Simulation summary

Q: What does DFT (LDA) give for HfTiWN3 (hafnium titanium tungsten nitride) in P3m1?
A: The mean atomic volume is 10.0 Å^3/atom.

Task: estimate the CHGNet 0.3.0 (machine-learned potential) result for wurtzite ZnS in P63mc.
Answer: K_0 67 GPa
Experiment gives it a bulk modulus of 76 GPa (single crystal).